DFT results

[r2SCAN0] Cs2TeSe2 (Cmc21, No. 36), under uniaxial strain of +1.6% in the [010] direction, other dimensions fixed: calculated minimum vertical band gap = 2.442 eV
[AM05] InP, -1% equibiaxial strain in (001): calculated minimum vertical band gap = 0.447 eV; vs experiment: unstrained InP (F-43m): band gap 1.35 eV (300 K)
[GW (G0W0@PBE)] GeSiO4 (P21), +1.5% uniaxial strain along [100]: calculated minimum vertical band gap = 7.721 eV
[DFT (PBE)] 2H-SiC (P63mc, No. 186): calculated minimum vertical band gap = 3.942 eV; vs experiment: SiC (3C, F-43m): smallest direct gap 6.0 eV (298 K)
[mBJ] cubic KNbO3: calculated minimum vertical band gap = 2.990 eV
[DFT (LDA)] TiO2 (P3121, No. 152), lattice parameters set to GeO2 values: calculated minimum vertical band gap = 3.670 eV; vs experiment: unstrained TiO2 (anatase, I41/amd): smallest direct gap 3.98 eV (experiment quoted from earlier work)
[HSE06@PBE] ordered Hf0.25Zr0.75O2 (I-42m, No. 121): calculated minimum vertical band gap = 6.253 eV
[DFT (r2SCAN)] ordered Cd0.5Zn0.5Se (R3m, No. 160): calculated minimum vertical band gap = 1.195 eV; vs experiment: Cd0.5Zn0.5Se (alloy, F-43m): band gap 2.1 eV (experimental value quoted from Adachi's 2009 compilation)
[hybrid DFT (HSE06)] TiPtS4 (P2/m, No. 10): calculated minimum vertical band gap = 0.983 eV
[rVV10] ordered W0.5Mo0.5O3, 2D form, +2% in-plane biaxial strain: calculated minimum vertical band gap = 2.568 eV
[HSE06@PBE] MgCd4ZnS6 (P3m1, No. 156), ε_biax = +2.4% in the (10-10) plane, all other strains zero: calculated minimum vertical band gap = 2.121 eV
[HSE06@PBE] AlB2N3 (Amm2), at 3 GPa: calculated minimum vertical band gap = 4.747 eV
[HSE06@PBE] MgBr2 (Cmcm, No. 63), lattice parameters set to MgCl2 values: calculated minimum vertical band gap = 4.623 eV; vs experiment: unstrained MgBr2 (P-3m1): band gap 8.2 eV
[PBE0] Hf2SnSiO8 (I-4m2, No. 119), +1% equibiaxial strain in (001): calculated minimum vertical band gap = 6.181 eV
[PBE+D3(BJ)] CdI2-type HfS2, ε_biax = +2.4% in the (0001) plane, all other strains zero: calculated minimum vertical band gap = 1.768 eV
[DFT (PBEsol)] InNbO4 (Cmmm, No. 65), ε_biax = +3.6% in the (010) plane, all other strains zero: calculated minimum vertical band gap = 1.741 eV